First-principles data

At the PBE0 level, dicopper sulfide (#96) (+0.5% uniaxial strain parallel to [110]) shows a calculated smallest direct gap of 2.573 eV. When Cu2S (γ) is measured, the smallest direct gap is 1.83 eV (film, 300 K, transmission and reflection). According to PBE+D3, CdHgBr4 (P-4m2) has a calculated smallest direct gap of 1.673 eV. According to r2SCAN+D3(BJ), AlB3N4 (#187) (at p = 6 GPa) has a calculated smallest direct gap of 2.526 eV. At the revTPSS level, SrFCl (#216) shows a calculated smallest direct gap of 6.705 eV. At the DFT (LDA) level, MgBi2TiO6 (#146) (+1.6% (0001) biaxial strain, out-of-plane dimension fixed) shows a calculated smallest direct gap of 2.591 eV. At the HSE06@PBE level, SiI3 (C2/m) (on the lattice of SiBr3) shows a calculated smallest direct gap of 3.255 eV. At the DFT (LDA) level, CdZn2O3 (Cm) (remark: doubtful: the gap is so narrow that the bands may be crossed or inverted) shows a calculated smallest direct gap of 0.078 eV. At the GW (G0W0@PBEsol) level, Li9P2N (#166) shows a calculated smallest direct gap of 2.243 eV. At the GW (G0W0@PBE) level, Cd2SSe (#115) shows a calculated smallest direct gap of 1.373 eV. According to LDA+U, hafnium zirconate (#166) has a calculated smallest direct gap of 3.522 eV. At the mBJ level, Sr3Mo2O9 (#167) (at p = 6 GPa) shows a calculated smallest direct gap of 3.615 eV. At the GW (G0W0@PBE) level, Al2AsSb (R3m) shows a calculated smallest direct gap of 1.379 eV. At the hybrid DFT (HSE06) level, SnSiO4 (#65) (-1% (001) biaxial strain) shows a calculated smallest direct gap of 4.202 eV. At the HSE06@PBE level, MgY2Te4 (P-6m2) shows a calculated smallest direct gap of 1.906 eV. At the DFT (r2SCAN) level, MgCdZn8Se10 (#156) (+1.5% (10-10) biaxial strain) shows a calculated smallest direct gap of 1.375 eV. At the DFT (r2SCAN) level, Ga4PAsSb2 (#6) (-2.4% uniaxial strain parallel to [100]) shows a calculated smallest direct gap of 0.683 eV. At the PBE+D3 level, In3GaP2As2 (Cm) (+1.5% biaxial strain in the (001) plane) (remark: doubtful: the gap is so narrow that the bands may be crossed or inverted) shows a calculated smallest direct gap of 0.096 eV. According to DFT (PBE), PbTiO4 (#65) (-1.2% (001) biaxial strain) has a calculated smallest direct gap of 0.885 eV. According to hybrid DFT (HSE06), YScGaN3 (P3m1) has a calculated smallest direct gap of 2.956 eV. According to HSE06@PBE, Sn4S5Se3 (#160) (uniaxially strained by -2.25% along [1-100], zero transverse strain) has a calculated smallest direct gap of 1.238 eV. In experiments on unstrained SnS1.25Se0.75 (alloy, P-3m1), the optical gap is 1.71 eV (300 K, piezoreflectance). According to DFT (PBEsol), La4Ti3O12 (#148) (-1.5% (0001) biaxial strain) has a calculated smallest direct gap of 3.091 eV. Experiment gives unstrained La4Ti3O12 (R-3) a band gap of 3.95 eV (powder, diffuse reflectance onset). At the WC level, Pt2TlS3 (#164) (-0.75% (0001) biaxial strain) shows a calculated smallest direct gap of 1.016 eV. According to GW (G0W0@PBE), SiGe (#187) (+1.6% (0001) biaxial strain) has a calculated smallest direct gap of 0.797 eV. At the HSE06@PBE level, Li5TaS5 (#12) shows a calculated smallest direct gap of 1.929 eV. According to DFT (PBEsol), a sheet of Sn3Se5S has a calculated smallest direct gap of 1.139 eV. At the HSE06@PBE level, BaPbSn2O6 (#123) (uniaxially strained by +1.6% along [110], zero transverse strain) shows a calculated smallest direct gap of 3.304 eV. According to DFT (PBEsol), lithium orthoantimonate (#31) has a calculated smallest direct gap of 2.796 eV. According to HSEsol, Zn3S2Se (#156) (ordered, space group P3m1, 33% unlike pairs) has a calculated smallest direct gap of 2.626 eV. According to GW (G0W0@PBE), griceite (lithium fluoride) (+1% (001) biaxial strain) has a calculated smallest direct gap of 13.20 eV. In experiments on unstrained LiF (Fm-3m), the band gap is 13.7 eV (single crystal, direct). According to GLLB-SC, Na2SrSnO4 (#187) (-1.6% uniaxial strain parallel to [0001]) has a calculated smallest direct gap of 2.376 eV. According to DFT (PBE), CaZn2As2 (P-3m1) has a calculated smallest direct gap of 0.486 eV. At the HSE06@PBE level, ditantalum pentoxide (#8) (applied [010]–[001] shear of +1.5%) shows a calculated smallest direct gap of 5.069 eV. As measured, unstrained Ta2O5 (Amm2) has a band gap of 4.0 eV (powder, diffuse reflectance).